{"formula": "Ga2AlN3", "sg": "Cm, No. 8", "case": "Cm-ordered, unlike-pair fraction 50%", "measured": "Ga2AlN3 (alloy, P63mc): band gap 4.09 eV (film, photoluminescence peak)", "xc": "HSE06@PBE", "calculated direct gap E_g,dir [eV]": 3.938}